DFT results

rVV10 predicts that SnZrTiS<sub>6</sub> (Cm) (-1.6% biaxial strain in the (001) plane) has an elastic strain energy of 3.289 meV atom⁻¹ and a ⟨σ<sub>∥</sub>⟩ (tension positive) of -1.506 GPa.
LDA predicts that AgNb (P4/nmm) has a cell volume per atom of 16.6 Å^3/atom.
PBEsol gives AgZnBaGe<sub>2</sub> (I-4m2) an elastic constant C<sub>33</sub> of 98.50 GPa, an elastic constant C<sub>44</sub> of 46.00 GPa, a free-carrier plasma energy averaged over all directions of 4.537 eV, an unscreened plasma energy in the basal plane of 4.619 eV, an ω<sub>p</sub> ∥ c of 4.370 eV and a mean ρ<sub>0</sub> × λ over crystal directions of 18.35 10⁻¹⁶ Ω m².
LAK gives Ge (P43212) (+3% biaxial strain in the (001) plane) a cell volume per atom of 23.6 Å^3/atom. In the lab, unstrained Ge (P43212) shows a volume of 20.45 Å³/atom (diffraction).
r2SCAN+rVV10 gives MoTe2 (P63mc) a D<sub>calc</sub> of 7.454 g/cc, a mean nearest-neighbour (NN) spacing of 2.721 Å, a lattice constant a of 3.547 Å, a unit-cell parameter c of 28.73 Å and a minimum nearest-neighbour distance for Mo of 2.720 Å. Experimentally, MoTe2 (hexagonal, P63/mmc) has a density of 7.7 g/cm³ (298 K).
AM05 gives SnAg<sub>2</sub>MgSe<sub>4</sub> (I-42m) (+1% biaxial strain in the (100) plane, other dimensions held) a calculated energy gap of 0.00 eV.
PET-OMat-S (machine-learned potential) gives TiCdAg<sub>2</sub>S<sub>2</sub>Te<sub>2</sub> (Fmm2) a cell volume per atom of 28.0 Å^3/atom.
MS2 predicts that Pd<sub>2</sub>LaSi (R-3m) (on the lattice of LaPd2Ga) has an electronic DOS in a window of about ±0.2 eV centered on the Fermi energy of 0.579 states/eV per atom and a mean carrier speed at the Fermi energy of 5.229 10⁵ m/s.